DFT results

compound & space group & case & method & remark & result & observed \\
\hline
Be2SiO4 & R-3 & - & PBE0 & - & isotropic shear modulus 104 GPa; isotropic Young's modulus 264 GPa; isotropic Poisson's ratio 0.269; elastic constant C11 334 GPa; elastic constant C12 140 GPa; elastic constant C13 91.5 GPa & shear modulus 98.9 GPa (isotropic average of measured elastic constants), C11 341.9 GPa (phenacite, single crystal, 298 K), C12 148 GPa (phenacite, single crystal, 298 K), C13 136 GPa \\
calcite-type zinc(II) carbonate & - & - & PET-OMAD, Reuss's bound at 300 K, on a structure that the potential relaxed and DFT didn't & - & bulk modulus 109 GPa & bulk modulus 124 GPa \\
bcc Fe & Im-3m & - & revPBE & - & isotropic shear modulus 76.6 GPa; isotropic Young's modulus 201 GPa; isotropic Poisson's ratio 0.314; elastic constant C11 260 GPa; elastic constant C12 140 GPa; elastic constant C13 140 GPa & shear modulus 83 GPa (bcc), Young's modulus 200 GPa (bcc, 298 K), Poisson's ratio 0.29 (α, 298 K), C11 237 GPa (bcc, 250 K), C12 141 GPa (α, bcc, single crystal, 298 K) \\
YAu$_3$ & No. 59 & - & vdW-DF2 & - & formation energy -0.8 eV/atom & - \\
LiCaAlF6 & P-31c & - & HSEsol & - & theoretical least direct gap 10.25 eV & band gap 12.65 eV (single crystal, synchrotron VUV reflection and luminescence excitation spectra) \\
body-centered tetragonal niobium(IV) oxide & No. 88 & on the r2SCAN structure & DFT (PBEsol) & on the structure from r²SCAN & electronic permittivity 13.6 & electronic permittivity 7.4 (low-temperature tetragonal, along c, 298 K, IR reflectance oscillator fit) \\
Heusler Ru$_2$MnSi & - & - & rVV10 & - & formation energy -0.4 eV/atom & - \\
cubic titanium(II) hydride & - & - & r2SCAN+D4 & - & magnetic moment 0.1 μB/atom & - \\
lithium caesium sulphate & No. 62 & - & DFT (PBE) & - & theoretical band gap 5.2 eV & - \\
rock-salt thulium monoarsenide & No. 225 & - & rev-vdW-DF2 & - & volume 23 Å³/atom & volume 23.28 Å³/atom (diffraction) \\
rock-salt YN & Fm-3m & on the r2SCAN structure & QSGW & - & theoretical band gap 1.8 eV & band gap 1.5 eV \\
Na$_3$WO$_4$Cl & No. 129 & - & rev-vdW-DF2 & - & lattice constant a 7.511 Å; lattice constant c 5.334 Å & a = 7.518, c = 5.36 Å (293 K, diffraction) \\